Calculated properties

compound & space group & case & theory & remark & result & experimental value \\
\hline
LaRhNiAl2 & P4/nmm & - & DFT (PBEsol) & without LO-TO splitting & maximum zone-center phonon frequency (no LO-TO splitting) 340 cm^-1 & - \\
YScGa & - & (100) surface slab, ca. 8 Å thick, in the ordered crystal's own setting & DFT (PBEsol) & - & workfunction 3.92 eV & - \\
Li3CeBi2 & C2/m & - & PET-OMat-S (machine-learned potential) & - & mean atomic volume 24.2 Å³ per atom & Li3CeBi2 (P-3m1): volume = 23.63 Å³/atom (200 K, diffraction) \\
Ta2MoVS8 & Pmm2 & neutral S-on-Ta antisite defect (site 1 of 2), 24 atoms/cell & DFT-LDA & - & density of electronic states g(E) within roughly 0.4 eV on either side of the Fermi level 0.531 states/eV per atom; spin polarization near the Fermi level -3.32 %; total spin magnetic moment of the cell 1.627 μ_B; highest spin magnetic moment among all atomic sites 0.568 μ_B & - \\
PtSTe & Pm & Bi substituting for Te (site 1 of 4), 1 of 8 replaced & r2SCAN-L & - & density of electronic states g(E) within roughly 0.4 eV on either side of the Fermi level 0.261 states/eV per atom & - \\
ordered Mg0.5Zn0.5Se & P3m1 & P substituting for Se (next to 1 Mg and 3 Zn), 1 of 18 replaced & HSE03 & - & calculated largest energy gap near the Fermi level 2.174 eV; highest spin magnetic moment among all atomic sites 0.168 μ_B & - \\
GeSe & R-3m & nanosheet, number of layers: 4 & DFT-LDA & - & ionization potential 4.37 eV & GeSe (orthorhombic layered, Pnma): ionisation energy = 5.48 eV (XPS) \\
Te4O9 & R-3 & Al substituting for Te (6-fold site), 1 of 8 replaced & r2SCAN+rVV10 & - & a-axis lattice constant 9.363 Å; c-axis lattice parameter 14.45 Å; average distance from the impurity site to the 6 nearest atoms 1.917 Å; ΔV/V (per-atom volumes) -1.388 % & - \\